Computed values

| Crystal | Space group | System | measured | Functional | Remark | Result |
|---|---|---|---|---|---|---|
| Ga3In2As4Sb(11-20) slab | R3m | 6.3 Å film | - | GGA-PBEsol | - | calculated band gap 0.23 eV |
| SnSi2Ge3 | Imm2 | - | - | GGA-PBE | - | lowest optical phonon at the zone centre (negative if imaginary) 64.44 cm⁻¹ |
| Co4Al3Fe | Im-3m | neutral Co vacancy, 32-atom cell, from the pure elements | - | MACE-MPA-0 (machine-learned potential) | - | formation energy 1.34 eV |
| TiCrSb2 | - | (10-10) film, about 14 Å thick, with P for the outermost Sb | - | GGA-PBEsol | - | density of states within about 0.2 eV of the Fermi level 0.632 states/eV per atom; spin polarisation near the Fermi level 13.06 %; largest spin moment on one atom 2.518 μB |
| Cd2AsBr | P3m1 | - | - | PET-MAD-S 1.6 (machine-learned potential) | - | formation energy -0.48 eV per atom |
| SiO2(010) slab | Pna21 | 14.1 Å film | SiO2 (phase not stated): mean surface energy = 0.287 J/m² (surface free energy in vacuo) | PET-MAD-S 1.6 (machine-learned potential) | - | surface energy 2.13 J/m² |
| delta′-NbN | P63/mmc | (10-10) surface, 10.3 Å film | - | DFT-LDA | doubtful: it includes the strain energy of another functional's geometry | surface energy 2.93 J/m² |
| CsAlO2 | Fd-3m | neutral O vacancy, 32-atom cell, from the pure elements | - | GGA-PBE | - | formation energy 6.23 eV |
| BiSb3Te6 | Cm | 2D form, 2 layers | bulk BiSb3Te6 (alloy, R-3m): band gap = 0.17 eV (FTIR absorption edge) | r2SCAN+rVV10 | - | calculated band gap 0.32 eV |
| AlGaTeO6(100) slab | P-421m | 9.1 Å film | - | r²SCAN | - | surface energy 1.53 J/m² |
| SnGeHf2O6 | - | 2D form | - | GGA-PBEsol | - | calculated widest gap near the Fermi level 3.109 eV; calculated gap between filled and empty levels 3.109 eV |
| KSbSe2 | P2/c | - | - | GGA-PBE | - | hole mass (harmonic mean over directions) 1.380 m_e |
| ZrHfSe2Te2 | C2/m | - | - | PBE+D3(BJ) | - | lattice constant a 14.27 Å; lattice constant b 3.792 Å; lattice constant c 6.578 Å; density 7.065 g/cm³; mean distance to the nearest neighbour 2.736 Å; β of the conventional cell 115.6 ° |
| Al6SbAs4P | Cm | - | - | GGA-PBEsol | - | longitudinal speed of sound in a polycrystal 5.741 km/s; transverse speed of sound in a polycrystal 3.189 km/s; elastic Debye temperature 370.0 K |
| Sc5Cl8 | C2/m | - | - | PBE+D3(BJ) | doubtful | density of states within about 0.4 eV of the Fermi level 0.362 states/eV per atom |
| ZnHgSeTe | P3m1 | - | - | Stillinger-Weber (force field) | - | bulk modulus 55 GPa |
| SnPbS2 | Amm2 | 2D form, 5 layers | Sn0.5Pb0.5S (alloy, orthorhombic layered (SnS type), Pnma): work function = 4.2 eV (film, (100) face, UPS) | rVV10 | doubtful | work function 2.98 eV |
| MoTiN2(11-20) slab | P-6m2 | 7.0 Å film | - | GGA-PBEsol | - | surface energy 1.57 J/m² |
| CrMoSiGe(001) slab | P21 | 4.8 Å film | - | GGA-PBE | doubtful | density of states within about 0.2 eV of the Fermi level 0.753 states/eV per atom |
| Be3ZnO4 | Amm2 | - | - | PBE0@PBE | - | calculated band gap 6.23 eV |
| NbZr3C4(11-20) slab | R-3m | 4.9 Å film | - | GGA-PBE | - | mean distance to the nearest neighbour 2.229 Å; distance between the film's outermost nuclei 3.232 Å; shortest distance between two atoms 2.151 Å |
| ZnPtY | I4mm | - | - | MACE-MPA-0 (machine-learned potential) | - | formation energy -0.79 eV per atom |
| CaMgH4 | P21/m | (001) surface, 12.0 Å film | - | GGA-PBEsol | - | electron affinity 2.12 eV |
| InGa2AsSb2(11-20) slab | P3m1 | 8.6 Å film | - | revPBE+D3 | doubtful: it includes the strain energy of another functional's geometry | surface energy 0.56 J/m² |
| C2Si(11-20) slab | P3m1 | 5.9 Å film | - | r2SCAN+rVV10 | - | ionization energy 5.22 eV |
| Y2ScInN4 | R-3m | Ca substituting for Sc, 1 in 4 | - | MACE-MPA-0 (machine-learned potential) | - | substitution energy 2.11 eV |
| CrCdTe2 | R3m | - | - | GGA-PBE | doubtful: it includes the strain energy of another functional's geometry | formation energy -0.19 eV per atom |
| Zn3Mg3S5Se | P3m1 | neutral Vac_Zn (site 2 of 3), 48-atom cell | - | DFT-LDA | doubtful: the moment doesn't fit the electron count, so bands are partly filled on this k-mesh | net spin moment of the cell 1.647 μB; largest spin moment on one atom 0.413 μB |
| InZnScO4(11-20) slab | R3m | 3.4 Å film | - | GGA-PBE | - | mean distance to the nearest neighbour 1.978 Å; distance between the film's outermost nuclei 2.538 Å; shortest distance between two atoms 1.919 Å |
| InCu3O2 | R-3m | (0001) surface, 6.5 Å film | - | MACE-MPA-0 (machine-learned potential) | - | surface energy 0.09 J/m² |
| Ni4ScN5 | P4/mmm | - | - | GGA-PBEsol | - | density 4.286 g/cm³; mean distance to the nearest neighbour 1.780 Å; lattice constant a 6.564 Å; lattice constant c 3.145 Å; mean distance from Ni to its 3 nearest neighbours 1.762 Å |
| NiCo2Si6(100) slab | I4/mmm | 5.7 Å film | - | GGA-PBEsol | - | work function 5.05 eV |